Simulation summary

NiCuZnAl in P4mm by DFT (PBEsol) -> DOS near EF (about ±0.2 eV) 0.339 states/eV per atom, mean Fermi speed 8.081 10⁵ m/s, VRH shear modulus G 53.55 GPa, modulus of elasticity (Hill average) 143.7 GPa, C11 175.5 GPa, C12 143.3 GPa
La₂LuScO₆ in P6̄m2 by DFT (PBEsol) -> formation energy per atom -3.26 eV per atom
Ni3SnN in Pm-3m by HSEsol -> theoretical E_gap 0.00 eV
zincblende cadmium telluride by r2SCAN+D4 -> average volume per atom 34.8 Å3/atom; vs lab value: volume = 34.01 Å³/atom (diffraction)
SbSAt in P2₁/m by DFT-LDA -> theoretical direct gap Eg,dir 0.976 eV
LiAuF₄ (lithium tetrafluoroaurate) in C2/m by DFT (PBEsol) -> ε∞ (isotropic average) 2.655, directionally averaged long-wavelength refractive index 1.629
TiSi₃C₄ in P4̄m2 by DFT (PBEsol) -> effective mass of electrons 0.37 m0
chalcopyrite CuTlSe₂ by DFT (r2SCAN) -> lowest zone-center optical phonon frequency (negative if imaginary) 45.31 1/cm
N (nitrogen) in C222₁, at a pressure of 2 GPa by optB88-vdW -> lowest zone-center optical phonon frequency (negative if imaginary) 60.70 1/cm
VCoGe in P6₃/mmc, under biaxial strain of -2.4% in the (0001) plane, other dimensions fixed by hybrid DFT (HSE06) (remark: without LO-TO splitting) -> top zone-centre optical mode 346 1/cm
LiO in P42/mnm, at 6 GPa by DFT-LDA (remark: without LO-TO splitting) -> top zone-centre optical mode 909 1/cm; vs lab value: LiO (P63/mmc) at ambient pressure: highest zone-centre phonon = 790 cm⁻¹ (powder, Raman)
Ca₂ZnO₃ in P2₁/m by DFT (PBEsol) -> formation energy per atom -2.44 eV per atom
BeHgPb₂As₄ in I4̄2m by DFT-LDA -> DOS near EF (about ±0.2 eV) 0.137 states/eV per atom
M-yttrium tantalate, +2% uniaxial strain parallel to [100] by hybrid DFT (HSE06) (remark: without LO-TO splitting) -> top zone-centre optical mode 824 1/cm; vs lab value: unstrained YTaO4 (C2/c): highest zone-centre phonon = 825 cm⁻¹ (powder, Raman at room temperature)
In₂TeS in Pmn2₁ by DFT (r2SCAN) -> unit cell dimension a 4.211 Å, unit-cell parameter b 5.167 Å, c 11.05 Å, crystal density 5.377 g/cc, mean distance to the closest neighbouring atom 2.624 Å, shortest bond length from S to its first coordination sphere 2.528 Å
PtTe2 in P-3m1, -1.6% biaxial strain in the (0001) plane by rev-vdW-DF2 (remark: without LO-TO splitting) -> top zone-centre optical mode 171 1/cm